Calculated properties

Q: What does DFT-r2SCAN give for Be2C3 (space group Pnnm, No. 58)?
A: The mh* (harmonic average over directions) is 0.892 mₑ.

Q: What does DFT-r2SCAN give for CdZn3O4 (space group R3m)?
A: The volume is 12.8 Å3/atom.

Q: What does SOGGA11 give for Hg2ZnSeTe2 (space group Imm2, No. 44) (uniaxially strained by -3.6% along [100])?
A: The lowest optical-branch frequency at the BZ center (negative for an imaginary mode) is -31.48 cm⁻¹.

Q: What does DFT-PBEsol give for Ca3Mg (space group Pm-3m, No. 221) (remark: without LO-TO splitting)?
A: The highest-frequency Γ mode without LO–TO splitting is 191 cm⁻¹.

Task: estimate the HISS result for CaCoS2O8 (space group C2/m).
Answer: lowest optical-branch frequency at the BZ center (negative for an imaginary mode) 43.64 cm⁻¹

Task: estimate the DFT-PBEsol result for PbSi4C5 (space group Imm2, No. 44).
Answer: mh* (harmonic average over directions) 0.637 mₑ, Voigt–Reuss–Hill shear modulus 149.4 GPa, Young's modulus (Voigt–Reuss–Hill average) 356.1 GPa, Hill-averaged Poisson ratio 0.192 and speed of sound (longitudinal, polycrystalline) 8.477 km/s

Q: What does DFT-PBEsol give for CuAgZnSiSe4 (space group I-4)?
A: The volume is 22.1 Å3/atom.

Task: estimate the DFT-r2SCAN result for LaWO4 (space group Cmmm, No. 65) (remark: doubtful: a missing or small moment may come from starting with too little spin, or none).
Answer: N(E) within ~0.2 eV of EF 0.394 states/eV per atom

Q: What does PBEsol+DMFT give for TiNbCN (space group P21/m, No. 11)?
A: The long-time d-shell moment in the paramagnet (maximum over sites) is 0.037 μB, the largest instantaneous d-shell magnetic moment is 1.635 μB and the QP mass enhancement is 1.097.

Q: What does DFT-r2SCAN give for scheelite-type CaMoO4?
A: The a-axis length is 5.236 angstrom, the length of lattice vector c is 11.39 angstrom, the volumetric mass density is 4.253 g/cc, the average nearest-neighbour interatomic distance is 1.891 angstrom and the average nearest-neighbor distance around Mo (CN = 4) is 1.780 angstrom.
Experiment gives CaMoO4 (I41/a) a = 5.227, c = 11.449 Å (scheelite, tetragonal, powder XRD) and a density of 4.3 g/cm³ (powellite).

Q: What does DFT (LDA) give for Sc5Co4Ni (space group P4/mmm, No. 123) (uniaxially strained by +2.4% along [100], zero transverse strain)?
A: The magnetization M is 0.05 μB per atom.

Q: What does DFT (LDA) give for GeBi4Te7 (space group P-3m1, No. 164) (uniaxially strained by -2.4% along [11-20])?
A: The strain energy is 3.473 meV atom⁻¹ and the axial stress under uniaxial loading (tensile positive) is -1.478 GPa.

Task: estimate the DFT (LDA) result for MnReIr10 (space group C2/m, No. 12) (remark: doubtful: it includes the strain energy of another functional's geometry).
Answer: ΔE_mix vs. Cmmm MnIr5 and Cmmm ReIr5 -4.175 meV atom⁻¹

Q: What does DFT-PBEsol give for Ta9SnPb2 (space group C2/m)?
A: The volume is 18.5 Å3/atom.

Q: What does HISS give for HgBe2ZnS2Se2 (space group Cmm2, No. 35)?
A: The mh* (harmonic average over directions) is 0.384 mₑ, the Voigt–Reuss–Hill shear modulus is 37.92 GPa, the Young's modulus (Voigt–Reuss–Hill average) is 97.99 GPa, the frequency of the highest optical mode at Γ in the computed cell is 531.2 cm⁻¹, the ΔE_mix vs. Cmm2 HgZn3S2Se2 and Cmm2 HgBe3S2Se2 is 3.213 meV atom⁻¹ and the Hill-averaged Poisson ratio is 0.292.

Q: What does DFT-PBEsol give for SrPH (space group R3m, No. 160)?
A: The total (electronic + ionic) dielectric constant is 13.3.

Q: What does DFT-r2SCAN give for Cd2Mg2STe2Se (space group Amm2, No. 38)?
A: The theoretical band gap is 1.61 eV.

Task: estimate the vdW-DF3-opt2 result for Pd2Cu2InSn (space group I4mm, No. 107) (-0.8% isotropic strain within the (110) plane).
Answer: N(E) within ~0.2 eV of EF 0.416 states/eV per atom

Q: What does DFT-PBEsol give for Lu2InGe (space group Amm2, No. 38)?
A: The N(E) within ~0.2 eV of EF is 0.571 states/eV per atom, the Fermi velocity averaged over the Fermi surface is 4.300 10⁵ m/s, the Voigt–Reuss–Hill shear modulus is 45.69 GPa, the Young's modulus (Voigt–Reuss–Hill average) is 115.0 GPa, the free-carrier plasma energy averaged over all directions is 3.724 eV and the (ρλ)_avg over directions is 16.86 10⁻¹⁶ Ω m².

Task: estimate the PET-OMat-S (machine-learned potential) result for TaTiMn4 (space group F-43m, No. 216).
Answer: compression modulus 187 GPa

Q: What does WC give for MgLaNS (space group P4/mmm, No. 123) (remark: doubtful: the gap is so narrow that the bands may be inverted)?
A: The CBM effective mass is 0.28 mₑ.

Task: estimate the DFT-r2SCAN result for Fr2Na3Br4Cl (space group C2/m).
Answer: frequency of the highest optical mode at Γ in the computed cell 187.1 cm⁻¹ and ΔE_mix vs. C2/m Fr2Na3Br5 and C2/m Fr2Na3Cl5 -2.245 meV atom⁻¹

Task: estimate the DFT-PBEsol result for LiNbOsSi (space group F-43m, No. 216).
Answer: Voigt–Reuss–Hill shear modulus 99.25 GPa, Young's modulus (Voigt–Reuss–Hill average) 256.7 GPa, elastic constant C11 288.3 GPa, elastic constant C12 166.5 GPa, elastic constant C44 137.7 GPa and Hill-averaged Poisson ratio 0.293

Q: What does PET-OMAD-S (machine-learned potential) give for HfNiP (space group P-6m2, No. 187) (+1.2% isotropic strain within the (0001) plane)?
A: The lowest optical-branch frequency at the BZ center (negative for an imaginary mode) is 128.3 cm⁻¹.